DFT results

* Hf₃Ti₃Al₆C₁₀ in P3m1, pressurized to 10 GPa: PBE atomic volume 10.9 Å³ per atom
* CuInO₃ in R3m, -2.4% uniaxial strain parallel to [0001]: SevenNet-l3i5 (machine-learned potential) elastic strain energy 3.497 meV per atom, uniaxial stress (+ tensile, − compressive) -3.970 GPa
* SrCuSb in P6₃/mmc, biaxial ε_∥ = +1%, (0001) plane: vdW-DF2 elastic strain energy 1.994 meV per atom, mean biaxial stress (tension positive) 1.089 GPa
* WMoRuO₉ in P4mm, biaxial ε_∥ = +1%, (110) plane: PBEsol elastic strain energy 2.746 meV per atom, mean biaxial stress (tension positive) 3.268 GPa
* Hf₃Ag₃Sn₂ in P4mm: PET-OMat-S (machine-learned potential) atomic volume 20.5 Å³ per atom
* K₄AgAlSn₂ in C2/m: revPBE electron band mass 0.31 m₀
* SrNbO₂Se in P4/mmm, constrained to the SrNbO₂S lattice: LDA average nearest-neighbour interatomic distance 2.256 Å, mean distance d_avg of the 2 nearest atoms from the Se site 2.430 Å
* wurtzite ZnTe in P6₃mc: r²SCAN atomic volume 28.6 Å³ per atom; vs measured: volume 27.59 Å³/atom (diffraction)
* WRuP₂Cl₂ in P6̄m2: LDA calculated band-gap energy 0.00 eV
* LaScO₃ in P3m1, pressurized to 2 GPa: PBEsol electron band mass 1.02 m₀
* Cs₂PtI₆ in Fm3̄m: PBE atomic volume 45.3 Å³ per atom; vs measured: volume 40.73 Å³/atom (diffraction)
* TaVMoO₈ in Cm: PBEsol calculated band-gap energy 1.04 eV